Simulation summary

Q: What does r2SCAN+D3(BJ) give for orthorhombic SnTiCu₂O₆ (Pmm2, No. 25) (remark: not the ground state)?
A: The wavenumber of the lowest-lying optical phonon at the Brillouin zone centre (negative if imaginary) is -92.74 1/cm.

Task: estimate the DFT (r2SCAN) result for tetragonal Ni₄AuPdRh₂Ge₄ (I4mm, No. 107).
Answer: volume per atom 13 Å³/atom

Task: estimate the DFT-PBEsol result for tetragonal Al₄Ga₃As₇ (I4̄m2, No. 119).
Answer: harmonic mean of the directional hole effective masses 0.167 mₑ, Voigt–Reuss–Hill shear modulus 41.00 GPa, Young's modulus E in the Hill approximation 103.2 GPa, C11 133.6 GPa and C12 27.26 GPa

Q: What does TASK give for In2AlBAs4 (Amm2) (remark: doubtful: the gap is so narrow that the bands may be inverted)?
A: The effective mass of electrons is 0.05 mₑ.

Q: What does AM05 give for LuPO4 (P4/nbm)?
A: The heat of formation is -2.8 eV atom⁻¹.
Experimentally, LuPO4 (I41/amd) has a formation enthalpy of -1956 kJ/mol (powder, 298.15 K, oxide-melt solution calorimetry).

Task: estimate the DFT (r2SCAN) result for tetragonal Zn₂TiGe (P4/mmm, No. 123).
Answer: ρλ perpendicular to the c-axis 13.29 10⁻¹⁶ Ω m² and ρ_0λ along c 16.45 10⁻¹⁶ Ω m²

Q: What does OFR2 give for tetragonal Bi₂Na₂O₂SSe (P4mm, No. 99)?
A: The volume per atom is 19 Å³/atom.

Q: What does DD-PBE0 give for GePb2Si2C4Sn (P1) (+1% uniaxial strain along [001], other dimensions held)?
A: The calculated electronic band gap is 0.9 eV.

Q: What does PET-OMat-S (machine-learned potential) give for NbWSiP (Imm2)?
A: The incompressibility is 189 GPa.

Q: What does hybrid DFT (HSE06) give for In4Ni4Bi3Sb (P-43m)?
A: The electronic density of states near the Fermi level (within about 0.4 eV) is 0.361 states/eV per atom, the largest normal-mode wavenumber at the simulation cell's Brillouin-zone center is 169.8 1/cm and the formation energy referenced to the F4̄3m phases of InNiSb and InNiBi is 0.839 meV atom⁻¹.

Q: What does HSEsol give for tetragonal ZnCoRe₂ (P4mm, No. 99)?
A: The wavenumber of the lowest-lying optical phonon at the Brillouin zone centre (negative if imaginary) is 135.9 1/cm.

Q: What does AM05 give for hexagonal Cu₂Ni₃Ba (P6/mmm, No. 191)?
A: The volume per atom is 15 Å³/atom.